Cu2Hg2SiSe5 (No. 4)
functional: r²SCAN+rVV10
average volume per atom: 23.4 Å³ per atom

ZrNbMn3Zn (No. 164)
functional: r2SCAN meta-GGA
bulk elastic modulus: 102 GPa

HfNbNi2 (Pm)
functional: r2SCAN meta-GGA
average volume per atom: 14.7 Å³ per atom

TiWF6 (No. 2)
functional: r2SCAN meta-GGA
bulk elastic modulus: 22 GPa

Bi3SbPo2Te4 (No. 166)
functional: r²SCAN+rVV10
average volume per atom: 35.2 Å³ per atom

BaZnSnSe4 (No. 144)
functional: r2SCAN meta-GGA
net spin moment: 0.00 Bohr magnetons per atom

AgGaO2 (No. 33)
functional: r2SCAN meta-GGA
mass density: 6.39 g/cm^3
E_coh: 4.18 eV/atom

YMnC (P42/nnm), (100) surface
functional: r2SCAN meta-GGA
work function φ: 3.57 eV

CrGa4Ge (No. 17)
functional: r2SCAN meta-GGA
mass density: 5.98 g/cm^3
energy relative to competing phases: 62 meV atom⁻¹
E_coh: 3.15 eV/atom
electronic DOS g(EF): 0.15 per eV per atom

antifluorite Mg2Ge, (331) surface plane
functional: r2SCAN meta-GGA
surface energy γ: 0.83 J m-2

Si3B22C4 (No. 1)
functional: HSE06 hybrid DFT
computed energy gap: 2.53 eV

MnInO3 (Cc)
functional: r2SCAN meta-GGA
maximum local magnetic moment: 3.34 Bohr magnetons
saturation magnetisation μ_0M_s: 0.83 T
absolute spin polarisation at the Fermi level: 100 %
energy advantage of parallel spin alignment over the best alternative arrangement: 14.2 meV per magnetic atom
experiment: MnInO3 (P63cm): ordered moment 3.25 μB (for Mn, at 1.5 K, by neutron diffraction, on a powder)

CaV5O7 (No. 4)
functional: r²SCAN+U
modulus of rigidity (G): 88 GPa
Young modulus: 227 GPa

Cu3VO5 (No. 11)
functional: r²SCAN+U
average volume per atom: 13.9 Å³ per atom

Sr2Bi3RuO12 (No. 12)
functional: r2SCAN meta-GGA
modulus of rigidity (G): 38 GPa
Young modulus: 100 GPa

CaB2O4 (No. 173)
functional: r2SCAN meta-GGA
mass density: 3.34 g/cm^3
energy relative to competing phases: 35 meV atom⁻¹
E_coh: 6.56 eV/atom
experiment: CaB2O4 (calciborite, Pccn): density 2.88 g/cm³

WMnB (No. 62)
functional: r2SCAN meta-GGA
mass density: 12.99 g/cm^3
energy relative to competing phases: 4 meV atom⁻¹
E_coh: 6.15 eV/atom
electronic DOS g(EF): 0.30 per eV per atom

Bi2GaSnTe6 (No. 11)
functional: r²SCAN+rVV10
net spin moment: 0.00 Bohr magnetons per atom

Ca2CuO3 (No. 71)
functional: r2SCAN meta-GGA
mass density: 4.28 g/cm^3
energy relative to competing phases: -7 meV atom⁻¹
E_coh: 5.18 eV/atom
experiment: density 4.21 g/cm³ (single crystal, X-ray density)

BaZrNbSe5 (No. 2)
functional: r2SCAN meta-GGA
remark: the magnetic order is undecided
net spin moment: 0.01 Bohr magnetons per atom

CsSb (No. 14)
functional: r²SCAN+rVV10
mass density: 4.60 g/cm^3
energy relative to competing phases: -37 meV atom⁻¹
E_coh: 2.41 eV/atom
experiment: CsSb (P212121): density 4.58 g/cm³ (X-ray)

Cu5CoSc6O13 (Amm2)
functional: r²SCAN+U
maximum local magnetic moment: 2.73 Bohr magnetons
saturation magnetisation μ_0M_s: 0.00 T
energy advantage of parallel spin alignment over the best alternative arrangement: -250 meV per magnetic atom

Lu3CuO6 (No. 2)
functional: r²SCAN+U
bulk elastic modulus: 167 GPa

Cr2ZnN (No. 194)
functional: GGA-PBEsol
bulk elastic modulus: 147 GPa

AlNb3O6 (No. 1)
functional: r2SCAN meta-GGA
E_f: -2.62 eV/atom

Ti5Co8Cu2In5 (No. 87)
functional: r2SCAN meta-GGA
modulus of rigidity (G): 78 GPa
Young modulus: 198 GPa

Mg2Be2ON2 (No. 166)
functional: r2SCAN meta-GGA
modulus of rigidity (G): 165 GPa
Young modulus: 382 GPa

BaYZrPdAu (No. 129)
functional: r2SCAN meta-GGA
maximum local magnetic moment: 0.10 Bohr magnetons
saturation magnetisation μ_0M_s: 0.00 T
absolute spin polarisation at the Fermi level: 0.00 %
energy advantage of parallel spin alignment over the best alternative arrangement: -22 meV per magnetic atom

CuAu2TiSe4 (P21/m)
functional: r²SCAN+rVV10
average volume per atom: 22.0 Å³ per atom

Mn3Si (No. 139)
functional: r²SCAN+rVV10
E_f: -0.32 eV/atom
experiment: Mn3Si (Fm-3m): formation enthalpy -136.8 kJ/mol

CaBi2ZrS6 (No. 15)
functional: r2SCAN meta-GGA
E_f: -1.22 eV/atom

HfIrAl (No. 62)
functional: r2SCAN meta-GGA
net spin moment: 0.00 Bohr magnetons per atom